CrF₃ in R-3c, No. 167 by HSEsol -> calculated Eg 5.13 eV
ZnCo2O4 in Fd-3m, on the r2SCAN+U structure by r2SCAN+U with independent particles and HSE06's gap, where absorption reaches 1 per μm (remark: by direct transitions alone, 0.12 eV above the indirect gap) -> calculated Eg,opt 4.07 eV [lab value: ZnCo2O4 (Fd-3m): optical gap 2.26 eV (film, optical transmission)]